First-principles data

Ti3NbN4 (Cmmm) was studied in PBEsol, where its heat of formation equals -1.7 eV atom⁻¹.
Within PBEsol, TiWO5 (Amm2, orthorhombic) (+3.6% (001) biaxial strain) is found to have a maximum distance from W to its first-shell neighbors of 1.984 Å and a strain perpendicular to the (001) plane of -2.042 %.
ordered Ga0.75Al0.25Sb (R3m, rhombohedral) was studied in PBE, where its cell parameter a equals 4.403 Å, its lattice constant c equals 43.01 Å, its mass density equals 4.990 g cm⁻³, its average nearest-neighbor distance ⟨d_NN⟩ equals 2.691 Å, its minimum first-shell distance around Al equals 2.693 Å and its maximum distance from Al to its first-shell neighbors equals 2.700 Å.
A15 V3As (Pm-3n, cubic) (+0.5% (110) biaxial strain) was studied in r2SCAN, where its atomic volume equals 13 Å3/atom.
Sn3SSe5 (R3, rhombohedral) (-1.5% (0001) biaxial strain) was studied in PBE+D3, where its electron effective mass m* equals 0.33 m_e.
CoNiAl2 (P4mm) was studied in MACE-MPA-0 (machine-learned potential), where its heat of formation equals -0.4 eV atom⁻¹.
Within SevenNet-l3i5 (machine-learned potential), PbSnSTe (Pmm2, orthorhombic) is found to have a lowest zone-center optical phonon frequency (negative if imaginary) of -40.23 cm-1.
Within PBE+D3(BJ), RbAgO (I4/mmm) is found to have an electron effective mass m* of 0.51 m_e.
An atomically thin sheet of HfS2 (uniaxially strained in-plane by +3%, normal to a shortest lattice vector) was studied in PBE, where its CBM depth below vacuum equals 5.0 eV.
Co2NiZn (P4/mmm) was studied in PBEsol, where its total magnetic moment per atom equals 0.9 Bohr magnetons per atom.
A sheet of InGaSe2 was studied in LDA, where its theoretical min. direct gap equals 1.621 eV.
wurtzite AlAs (P63mc, hexagonal) (-1.5% (0001) biaxial strain) was studied in GFN1-xTB (tight binding), where its atomic volume equals 21 Å3/atom. Experiment gives unstrained AlAs (F-43m) a volume of 22.67 Å³/atom (diffraction).
Within MACE-MPA-0 (machine-learned potential), Zr3Ti3WN7 (Cm) is found to have an atomic volume of 11 Å3/atom.
Within PBE, ScAlO3 (R3c, rhombohedral) is found to have an atomic volume of 10 Å3/atom. In experiments on ScAlO3 (Pnma), the volume is 9.30 Å³/atom (diffraction).
Within WC, tetragonal WSi2 (ε_[100] = -2.25%, uniaxial) is found to have an atomic volume of 13 Å3/atom. Experiment gives unstrained WSi2 (I4/mmm) a volume of 13.48 Å³/atom (diffraction).
LiIO3 (P63) (-1% biaxial strain in the (0001) plane) was studied in PBE, where its theoretical min. direct gap equals 3.700 eV.